Computed values

Q: What does mBEEF give for Rb5KO2Te (#123)?
A: The V/N is 39.5 Å3/atom.

Q: What does PET-MAD-S 1.6 (machine-learned potential) give for HfSn2GeO8 (#47)?
A: The V/N is 11.6 Å3/atom.

Q: What does BEEF-vdW give for ScGeNO2 (Imma)?
A: The V/N is 10.4 Å3/atom.

Task: estimate the GGA-PBEsol result for ordered Ga0.5In0.5S0.5Se0.5 (#160).
Answer: V/N 21.2 Å3/atom

Task: estimate the vdW-DF-C09 result for Ta4CN (#164).
Answer: V/N 13.4 Å3/atom

Task: estimate the GAM result for La4P3Se (I4/mmm).
Answer: V/N 28.5 Å3/atom

Task: estimate the PET-MAD-S 1.6 (machine-learned potential) result for CsLiGeF6 (#149).
Answer: V/N 16.6 Å3/atom

Q: What does r²SCAN give for Ag2HgSiSe2Te2 (#42)?
A: The V/N is 28.8 Å3/atom.

Experimentally, PdLi (Pm-3m) has a volume of 13.19 Å³/atom (diffraction).
Q: What does HSEsol give for CsCl-type PdLi (#221)?
A: The V/N is 12.7 Å3/atom.

Task: estimate the GGA-PBEsol result for ordered Mg0.25Zn0.25Cd0.5Te0.25Se0.75 (#8).
Answer: V/N 27.6 Å3/atom

Task: estimate the r²SCAN-L result for wurtz-kesterite Ag2ZnSiS4 (+3% equibiaxial strain in (010)).
Answer: V/N 21.5 Å3/atom

Task: estimate the HSE result for Li2Al (Cmcm).
Answer: V/N 16.4 Å3/atom

Task: estimate the PET-OMat-S (machine-learned potential) result for Sc2ZrPd2Pt (Immm).
Answer: V/N 19.1 Å3/atom

Q: What does r²SCAN give for ordered Sn0.6Si0.4 (#166)?
A: The V/N is 28.7 Å3/atom.

Q: What does r²SCAN+D3(BJ) give for Hf2TiSe3Te3 (#156) (+4.5% strain applied along the [11-20] axis)?
A: The V/N is 27.6 Å3/atom.

Task: estimate the r²SCAN+SOC result for Sr2Au (#225).
Answer: V/N 36.6 Å3/atom

Task: estimate the r²SCAN result for WSiO4 (I41md).
Answer: V/N 9.4 Å3/atom

Q: What does HISS+SOC give for chalcopyrite copper gallium telluride?
A: The V/N is 27.3 Å3/atom.

Task: estimate the r²SCAN result for Ti3MoCN3 (#160).
Answer: V/N 9.8 Å3/atom

Q: What does HSE give for MnFe2Co3 (#123) (+1.2% equibiaxial strain in (110))?
A: The V/N is 12.2 Å3/atom.

Q: What does GGA-PBEsol give for Ta5Pt (C2/m) (-0.75% biaxial strain in the (100) plane)?
A: The V/N is 17.0 Å3/atom.

Task: estimate the HSE result for YMnPb (P63/mmc).
Answer: V/N 24.6 Å3/atom

Task: estimate the HSE result for C16 RhZr2.
Answer: V/N 19.9 Å3/atom

Task: estimate the rVV10 result for CdPbSeTe (#156).
Answer: V/N 35.0 Å3/atom

Q: What does BEEF-vdW give for Pb2Fe2OS2F2 (#139) (-3% equibiaxial strain in (001))?
A: The V/N is 16.7 Å3/atom.

Q: What does PET-OMat-S (machine-learned potential) give for Mn5Si (#65)?
A: The V/N is 11.0 Å3/atom.

Q: What does r²SCAN give for HfMoSi (#46)?
A: The V/N is 16.3 Å3/atom.

Q: What does PET-OMAD-S (machine-learned potential) give for CdZn5Te6 (Pmm2)?
A: The V/N is 29.0 Å3/atom.

Q: What does GGA-PBEsol give for La2ZnCu (#38)?
A: The V/N is 24.3 Å3/atom.

Task: estimate the rVV10 result for Cs2NaGaCl6 (Fm-3m).
Answer: V/N 27.5 Å3/atom

Task: estimate the optPBE-vdW result for scheelite strontium tungstate.
Answer: V/N 15.2 Å3/atom

Experimentally, NaS (R-3m) has a volume of 26.23 Å³/atom (diffraction).
Task: estimate the HSE result for beta-sodium disulfide.
Answer: V/N 22.3 Å3/atom